DFT results

Task: estimate the PET-OMAD-S (machine-learned potential) result for Ga2AlB2P5 (R3m) (R3m order with 29% unlike pairs).
Answer: average volume per atom 16.5 Å³ per atom

Q: What does r²SCAN give for B2PSb (No. 156)?
A: The average volume per atom is 14.8 Å³ per atom.

Q: What does rev-vdW-DF2 give for the Nb-In compound Nb3In (No. 123)?
A: The average volume per atom is 18.8 Å³ per atom.
As measured, Nb3In (Pm-3n) has a volume of 18.64 Å³/atom (diffraction).

Task: estimate the SevenNet-l3i5 (machine-learned potential) result for BaCa2NP (No. 123).
Answer: average volume per atom 25.2 Å³ per atom